Computed values

Crystal	Space group	System	measured	Method	Remark	Result
Hf₂ZrTe₃S₂Se	Cm	-	-	BEEF-vdW	-	calculated bandgap energy 0.00 eV
NbBTe	R-3m	-	-	r2SCAN+D3(BJ)-ATM	-	ΔHf -0.63 eV/atom
ordered SnS₀.₄Te₀.₆	Cm	-	-	PBEsol	-	lowest zone-centre optic mode frequency (negative when imaginary) 15.14 cm^-1
Ta5Cr	C2/m	+2% uniaxial strain along [001], other dimensions held	-	PET-OMat-S (machine-learned potential)	without LO-TO splitting	highest Γ-point phonon frequency 207 cm^-1
MgB₂GeO₆	R3̄	-	-	r2SCAN	-	harmonic mean of the directional hole effective masses 1.444 m_0; shear modulus (VRH average) 110.0 GPa; Young's modulus (Voigt–Reuss–Hill average) 272.0 GPa; c11 422.6 GPa; c12 113.8 GPa
ScRhPdCd	F4̄3m	-	-	LDA	-	lowest zone-centre optic mode frequency (negative when imaginary) 142.0 cm^-1
CaAuGaAl₂	I4mm	-	-	HSE06	-	calculated bandgap energy 0.00 eV
CsAgO₂	C2/c	-	-	HSEsol+SOC	doubtful	harmonic mean of the directional hole effective masses 2.933 m_0
PbSnSSe	P2/m	-	-	r2SCAN	-	shortest S–X distance (X in the first shell) 2.965 Å; d_max from S to its first coordination shell 3.036 Å
CdSnS₃	Pnma	-	-	PBEsol+D3(BJ)	doubtful: it includes the strain energy of another functional's geometry	ΔHf -0.51 eV/atom
NaFePb₂O₆	R3	-	-	PBEsol+SOC	-	net magnetic moment μ 0.26 μB per atom
ordered PbHf₀.₅Ti₀.₅O₃	Cm	-	-	r2SCAN	-	CBM effective mass 0.41 m_0
SrCuGe	I41md	-	-	HSEsol	without LO-TO splitting	highest Γ-point phonon frequency 204 cm^-1
ordered Mg₀.₇₅Cd₀.₂₅Te	P4̄3m	-	-	PBEsol	-	lattice thermal conductivity at 300 K, averaged over x, y and z 5.506 W/(m K); mean κ_lat of the monoisotopic crystal at T = 300 K 5.609 W/(m K)
Pb₂Si₃	R3̄m	-	-	HSE06	doubtful: it includes the strain energy of another functional's geometry	ΔHf 0.39 eV/atom
TaNbTi	Imma	-	-	HSE06	-	cell volume per atom 17.7 Å³ per atom
CaMg2Se3	Immm	-	-	PBEsol	-	lowest zone-centre optic mode frequency (negative when imaginary) 88.61 cm^-1; ε∞ (isotropic average) 6.452; lattice thermal conductivity at 300 K, averaged over x, y and z 4.047 W/(m K); mean κ_lat of the monoisotopic crystal at T = 300 K 4.116 W/(m K); long-wavelength refractive index n∞ averaged over polarisation directions 2.540
Lu4N2TeSSe	Cm	-	-	r2SCAN	-	average distance from S to its 6 nearest neighbors 2.978 Å; average distance from Te to its 6 nearest neighbors 3.127 Å
ordered Cd₀.₅Zn₀.₅Se₀.₂₅Te₀.₇₅	Pmm2	-	-	LDA	-	CBM effective mass 0.06 m_0
ordered Zr₀.₅Ti₀.₅Se₁.₇₅S₀.₂₅	Cm	-	-	r2SCAN+D3(BJ)	-	cell volume per atom 23.4 Å³ per atom
SnSi4Ge2C	Cm	-	-	r2SCAN+SOC	-	cell volume per atom 19.2 Å³ per atom
Mg4SSe2Te	P-4m2	-	-	r2SCAN	-	ε(0) 6.9
LaZn₂GaAl	Imm2	-	-	MACE-MPA-0 (machine-learned potential)	-	ΔHf -0.49 eV/atom
CSi₁₃	R3m	-	-	PET-OMat-S (machine-learned potential)	without LO-TO splitting	highest Γ-point phonon frequency 730 cm^-1
Hf₂ZrTa₃Fe₆	Cmmm	-	-	r2SCAN+rVV10	-	net magnetic moment μ 0.30 μB per atom
AuSbS2	Pm	-	-	r2SCAN+D4	-	CBM effective mass 0.29 m_0
Mg2AgInSe4	I-42m	-	-	LAK	-	harmonic mean of the directional hole effective masses 0.517 m_0
CaMn₂As₂	P3̄m1	(0001)-plane biaxial strain: +3%	-	TM	not the ground state	cell volume per atom 19.3 Å³ per atom
Lu₂ZnIn	P4/mmm	-	-	HSE06	-	average DOS within approximately ±0.4 eV of the Fermi level 0.472 states/eV per atom; largest normal-mode wavenumber at the simulation cell's Brillouin-zone center 156.0 cm^-1
PbSi₇C₈	R3m	-	-	PET-OMat-S+D3(BJ) (machine-learned potential)	-	c44 119.1 GPa; Poisson's ratio (Hill) 0.192; longitudinal sound velocity vl (polycrystalline) 9.187 km/s; polycrystalline transverse sound velocity 5.672 km/s; ΘD (elastic) 834.8 K
wurtzite ZnS	-	under +4.5% shear between [0001] and [112̄0]	unstrained ZnS (F-43m): highest zone-centre phonon 277 cm⁻¹ (Raman scattering at room temperature)	PBEsol	without LO-TO splitting	highest Γ-point phonon frequency 337 cm^-1
BiPO₄	Cmcm	at p = 8 GPa	-	r2SCAN+D4	-	lowest zone-centre optic mode frequency (negative when imaginary) -30.12 cm^-1; ε∞ (isotropic average) 4.042; long-wavelength refractive index n∞ averaged over polarisation directions 2.010